Q: What does r²SCAN give for tetragonal GaB$_{2}$As$_{2}$Sb (I$\bar{4}$m2)?
A: The calculated lowest direct bandgap is 0.383 eV.

Q: What does GGA-PBEsol give for trigonal GaBNP (P3m1)?
A: The hole effective mass (harmonic mean over directions) is 0.392 m_e, the G$_{H}$ is 120.0 GPa, the Young's modulus (Voigt–Reuss–Hill average) is 290.4 GPa, the elastic modulus C$_{11}$ is 353.6 GPa and the elastic modulus C$_{12}$ is 79.40 GPa.

Q: What does GGA-PBE give for GaAlP2 (P-4m2) (remark: without LO-TO splitting)?
A: The ω$_{max}$(Γ) is 424 cm⁻¹.

Q: What does RPBE give for BaAu2 (P6/mmm)?
A: The atomic volume is 30.5 Å3/atom.
When BaAu2 (P6/mmm) is measured, the volume is 27.44 Å³/atom (diffraction).